formula	symmetry	system	experiment	method	remark	result
tetragonal Sr3TiMoO7	I4mm	-	-	PET-OMat-S (machine-learned potential)	-	atomic volume 13.8 Å³/atom
monoclinic Ge2HfN4	Cc	+1.5% biaxial strain parallel to (100)	-	B3LYP	-	calculated direct gap E_g,dir 3.085 eV
Mo3Ru3P2	Pm	-	-	PBEsol	-	minimum distance from Ru to its nearest neighbors 2.302 Å; longest center-to-vertex distance in the Ru coordination polyhedron 2.970 Å
trigonal ZrSiC2	P3m1	-	-	HSE06@PBE	-	calculated direct gap E_g,dir 1.731 eV
tetragonal PtNi3Ge4	P4/mmm	-	-	PBEsol	-	length of lattice vector a 2.983 Å; lattice parameter c 11.97 Å; density 10.32 g cm⁻³; mean distance to the closest neighbouring atom 2.562 Å; minimum distance from Ge to its nearest neighbors 2.520 Å; longest center-to-vertex distance in the Ge coordination polyhedron 3.360 Å
cubic red copper oxide (Cu2O)	Pn-3m	uniaxially strained by +1% along [111]	unstrained Cu2O (Pn-3m): band gap = 2.0 eV (bulk)	r²SCAN	-	calculated VBM–CBM gap 0.81 eV
monoclinic ZrGeSi4N8	Pm	-	-	r²SCAN	-	ΔE_f -1.05 eV per atom
tetragonal MnFe2Pt4Ni5	P4mm	uniaxially strained by -3% along [001]	-	PET-OMat-S (machine-learned potential)	-	strain energy 5.044 meV atom⁻¹; tension-positive uniaxial stress -3.984 GPa
monoclinic ordered Ta0.5Nb0.5W	P2/m	-	-	PBEsol	-	density of states N(E) averaged over approximately E_F ± 0.2 eV 0.678 states/eV per atom; mean Fermi velocity ⟨v_F⟩ 5.952 10⁵ m/s
orthorhombic Pt3ZnO6	Cmmm	uniaxially strained by +1.5% along [100]	-	PET-OMat-S (machine-learned potential)	-	strain energy 1.967 meV atom⁻¹; tension-positive uniaxial stress 3.568 GPa
tetragonal vanadium trifluoride oxide (VOF3)	P-42_1m	-	-	PBE+D3(BJ)	-	calculated direct gap E_g,dir 3.260 eV
monoclinic ordered W0.25Mo0.75S0.5Se1.5	Cm	-1.5% biaxial strain parallel to (100)	-	GLLB-SC	doubtful	electron effective mass m* 0.55 m_e
B33 ZrNi	Cmcm	-	-	r²SCAN	-	density of states N(E) averaged over approximately E_F ± 0.2 eV 0.564 states/eV per atom; mean Fermi velocity ⟨v_F⟩ 3.512 10⁵ m/s
cubic Lu4Bi3P	Pm-3m	-	-	PBE	doubtful	isotropic shear modulus μ (Hill approximation) 32.21 GPa; Young's modulus E in the Hill approximation 82.13 GPa; single-crystal elastic constant C11 142.3 GPa; single-crystal elastic constant C12 20.09 GPa; single-crystal elastic constant C44 20.35 GPa; Poisson's ratio (Hill) 0.275
tetragonal Y2Zr2O5Se2	I4/mmm	under 4 GPa	-	PBEsol	-	hole conductivity effective mass (directional harmonic mean) 0.471 m_e
AgHg	Pm-3m	-	-	PBEsol	-	atomic volume 18.8 Å³/atom
cubic Cu3GaN	Pm-3m	-	-	AM05	-	density of states N(E) averaged over approximately E_F ± 0.2 eV 0.363 states/eV per atom
orthorhombic RuCoNiSi6	Imm2	(001)-plane biaxial strain: +1%, cell clamped out of plane	-	PBE	-	mean distance to the closest neighbouring atom 2.353 Å; minimum distance from Si to its nearest neighbors 2.332 Å; longest center-to-vertex distance in the Si coordination polyhedron 2.971 Å
tetragonal molybdenum monophosphide (MoP)	I4_1md	-	MoP (P-6m2): volume = 14.35 Å³/atom (diffraction)	r²SCAN	-	atomic volume 14.5 Å³/atom
rhombohedral Sc3GaO6	R3	-	-	LDA	-	atomic volume 10.8 Å³/atom
beta-NaFeO2-type lithium selenoindate	-	-2% biaxial strain parallel to (010)	-	PBEsol	without LO-TO splitting	maximum zone-center phonon frequency (no LO-TO splitting) 365 cm-1
ordered Hf0.5Ti0.5SeTe	-	isolated sheet	-	MACE-MPA-0 (machine-learned potential)	-	ΔE_f -1.02 eV per atom
trigonal ordered In0.75Ga0.25Te0.25Se0.75	P3m1	uniaxially strained by -2% along [0001]	-	PET-MAD-S 1.6+D3(BJ) (machine-learned potential)	-	strain energy 1.400 meV atom⁻¹; tension-positive uniaxial stress -0.798 GPa
cubic In2CO	Fd-3m	-	-	MACE-MPA-0 (machine-learned potential)	-	ΔE_f 0.02 eV per atom